[WC] hexagonal WMoNi6 [P-6m2, hexagonal]: density of states within about 0.2 eV of the Fermi level = 0.907 states/eV per atom
[GGA-PBEsol] TbLaTe6, atomically thin sheet, in-plane ε_xx = ε_yy = -0.8%: density of states within about 0.2 eV of the Fermi level = 0.916 states/eV per atom, spin polarisation near the Fermi level = -75.56 %, largest spin moment on one atom = 5.872 μB, energy relative to the unstrained cell = 1.727 meV/atom, mean in-plane stress, positive in tension = -1.642 N/m
[GGA-PBE] tetragonal MnFe2Ni2 [P4/mmm, tetragonal], uniaxially strained by -2.25% along [001] (remark: doubtful): density of states within about 0.2 eV of the Fermi level = 0.925 states/eV per atom, spin polarisation near the Fermi level = -7.12 %, largest spin moment on one atom = 3.110 μB, energy relative to the unstrained cell = 1.943 meV/atom, uniaxial stress, positive in tension = -2.175 GPa
[SCAN] rhombohedral TiMoCo3Al3 [R-3m, rhombohedral]: density of states within about 0.2 eV of the Fermi level = 0.569 states/eV per atom, spin polarisation near the Fermi level = -14.38 %, largest spin moment on one atom = 1.658 μB
[GGA-PBEsol] FeBr2 (iron dibromide), atomically thin sheet, in-plane ε_xx = ε_yy = +2%: density of states within about 0.2 eV of the Fermi level = 0.941 states/eV per atom, spin polarisation near the Fermi level = -100 %, largest spin moment on one atom = 3.461 μB, energy relative to the unstrained cell = 4.440 meV/atom, mean in-plane stress, positive in tension = 0.939 N/m
[r2SCAN+D3(BJ)-ATM] orthorhombic CuBiH4 [Cmmm, orthorhombic]: density of states within about 0.2 eV of the Fermi level = 0.176 states/eV per atom
[GGA-PBEsol] MnPtNi6 [P4/mmm], +2% uniaxial strain along [110]: density of states within about 0.2 eV of the Fermi level = 1.577 states/eV per atom, spin polarisation near the Fermi level = -33.14 %, largest spin moment on one atom = 3.117 μB, energy relative to the unstrained cell = 3.420 meV/atom, uniaxial stress, positive in tension = 4.769 GPa
[LDA (VWN)] MoVS4 [P-6m2], +0.5% biaxial strain in the (0001) plane: density of states within about 0.2 eV of the Fermi level = 0.519 states/eV per atom, largest spin moment on one atom = 0.000 μB
[GGA-PBE] ZrNbN2 [P4/mmm]: density of states within about 0.2 eV of the Fermi level = 0.456 states/eV per atom
[GGA-PBE] monoclinic Nb3CrC2 [Cm, monoclinic]: density of states within about 0.2 eV of the Fermi level = 0.607 states/eV per atom
[r²SCAN] orthorhombic Sn5GePb4 [Imm2, orthorhombic]: density of states within about 0.2 eV of the Fermi level = 0.114 states/eV per atom
[PBE+SOC] La6PbSn [P4/mmm]: density of states within about 0.2 eV of the Fermi level = 1.381 states/eV per atom
[PBE+D3(BJ)] CdI2-type platinum(IV) selenide, pressure: 0.5 GPa: density of states within about 0.2 eV of the Fermi level = 0.242 states/eV per atom, mean Fermi velocity = 4.741 10⁵ m/s, Drude plasma energy (mean over directions) = 3.015 eV, Drude plasma energy (in the basal plane) = 3.177 eV, Drude plasma energy (along c) = 2.661 eV, resistivity times mean free path, ρλ (mean over directions) = 27.66 10⁻¹⁶ Ω m² [experiment: PtSe2 (P-3m1) at ambient pressure: plasma energy = 1.09 eV (in the basal plane, 10 K, Drude-Lorentz fit to infrared conductivity)]
[GGA-PBE] trigonal ZnMn3Te4 [P-3m1, trigonal], in the unit cell of CdMn3Te4: density of states within about 0.2 eV of the Fermi level = 0.623 states/eV per atom, spin polarisation near the Fermi level = 3.35 %, largest spin moment on one atom = 3.923 μB
[AM05] rock-salt lanthanum monotelluride: density of states within about 0.2 eV of the Fermi level = 0.700 states/eV per atom, mean Fermi velocity = 6.278 10⁵ m/s
[GGA-PBE] orthorhombic YAg [Cmcm, orthorhombic]: density of states within about 0.2 eV of the Fermi level = 0.888 states/eV per atom, mean Fermi velocity = 3.308 10⁵ m/s